| Formula | Symmetry | Case | Functional | Remark | Result | measured |
|---|---|---|---|---|---|---|
| Al3P2As | Imm2 | -0.75% uniaxial strain along [001] | HSE06@PBE | - | theoretical band gap Eg 2.14 eV | - |
| Zr2TiSe6 | P-3m1 | - | rev-vdW-DF2 | - | theoretical density 5.451 g/cm^3; average nearest-neighbor distance ⟨dNN⟩ 2.653 Å; a 3.691 Å; c lattice constant 18.18 Å; mean bond length between the Zr site and its 6 nearest neighbours 2.683 Å | - |
| Mo2S2SeTe | No. 156 | -0.5% isotropic strain within the (0001) plane | PBE+rVV10L | - | volume 20.4 Å³/atom | - |
| In2CuSn | No. 156 | - | DFT-PBE | - | volume 23.8 Å³/atom | - |
| HfZr2N3 | No. 12 | - | MACE-MPA-0 (machine-learned potential) | - | configurational energy (P21/m ordering taken as zero) 1.336 meV/atom | - |
| AgThCuS3 | No. 63 | - | DFT-PBEsol | - | lowest zone-center optical phonon frequency (negative if imaginary) 32.00 cm⁻¹; relative permittivity εr (electronic contribution, averaged over directions) 9.041; directionally averaged long-wavelength refractive index 3.007 | - |
| rock-salt TiN | Fm-3m | - | DFT (LDA) | - | volume 9.1 Å³/atom | volume = 9.51 Å³/atom (diffraction) |
| Ti3Ni3Ga2B | No. 38 | +2% isotropic strain within the (001) plane | SevenNet-l3i5 (machine-learned potential) | doubtful: it relaxed to a cell whose proportions differ from the given one's by over 8% | elastic strain energy 5.054 meV/atom; half-trace of the in-plane stress tensor (compression negative) 3.017 GPa | - |